{"compound": "GeBiInS4", "space_group": "I-4m2", "method": "DFT (LDA)", "mean atomic volume [Å3/atom]": 21.8}
{"compound": "Cd3Zn", "space_group": "Pm-3m", "method": "DFT (PBEsol)", "mean atomic volume [Å3/atom]": 19.2}
{"compound": "anatase titanium dioxide", "space_group": "No. 141", "system": "ε_[110] = -0.5%, uniaxial", "method": "CHGNet 0.3.0 (machine-learned potential)", "mean atomic volume [Å3/atom]": 11.7, "experiment": "unstrained TiO2 (I41/amd): volume 11.37 Å³/atom (298 K, diffraction)"}
{"compound": "Pd6SiGe2", "space_group": "P3", "system": "+2.4% biaxial strain in the (0001) plane", "method": "MACE-MPA-0 (machine-learned potential)", "mean atomic volume [Å3/atom]": 15.3}
{"compound": "Co2Pt3Si10", "space_group": "I4/mmm", "system": "at 6 GPa", "method": "DFT (r2SCAN)", "mean atomic volume [Å3/atom]": 14.0}
{"compound": "Cs2HfCl3I3", "space_group": "R3m", "method": "DFT (PBE)", "mean atomic volume [Å3/atom]": 43.1}
{"compound": "ordered AlAs₀.₅P₀.₅", "space_group": "No. 160", "method": "DFT (PBEsol)", "mean atomic volume [Å3/atom]": 21.7}
{"compound": "ordered PbHf₀.₅Ti₀.₅O₃", "space_group": "No. 87", "system": "ε_[100] = +3%, uniaxial", "method": "MACE-MPA-0 (machine-learned potential)", "mean atomic volume [Å3/atom]": 13.5}
{"compound": "TaRe", "space_group": "P4/nmm", "method": "LAK", "mean atomic volume [Å3/atom]": 16.8}
{"compound": "wurtzite gallium arsenide", "system": "-0.75% isotropic strain within the (0001) plane", "method": "Tersoff (force field)", "mean atomic volume [Å3/atom]": 22.4, "experiment": "unstrained GaAs (F-43m): volume 22.59 Å³/atom (diffraction)"}
{"compound": "Mg₂AsBr", "space_group": "No. 160", "system": "at a pressure of 2 GPa", "method": "PBE+D3(BJ)", "mean atomic volume [Å3/atom]": 26.2}
{"compound": "CsSc₃Au₂Te₆", "space_group": "No. 12", "system": "ε_[010] = -0.75%, uniaxial", "method": "SevenNet-0 (machine-learned potential)", "mean atomic volume [Å3/atom]": 31.3}
{"compound": "HfCoSiGe", "space_group": "Pm", "method": "DFT (PBEsol)", "mean atomic volume [Å3/atom]": 15.0}
{"compound": "ordered Zr₀.₂₅Ti₀.₇₅N", "space_group": "No. 65", "system": "ε_[100] = +3%, uniaxial", "method": "GFN1-xTB (tight binding)", "mean atomic volume [Å3/atom]": 9.5}
{"compound": "Ag₃Br₂I", "space_group": "No. 139", "method": "MACE-MPA-0 (machine-learned potential)", "mean atomic volume [Å3/atom]": 26.6}
{"compound": "Bi₆Te₅Se", "space_group": "No. 156", "system": "ε_[11̄00] = -2%, uniaxial", "method": "PBE+D3(BJ)", "mean atomic volume [Å3/atom]": 32.7}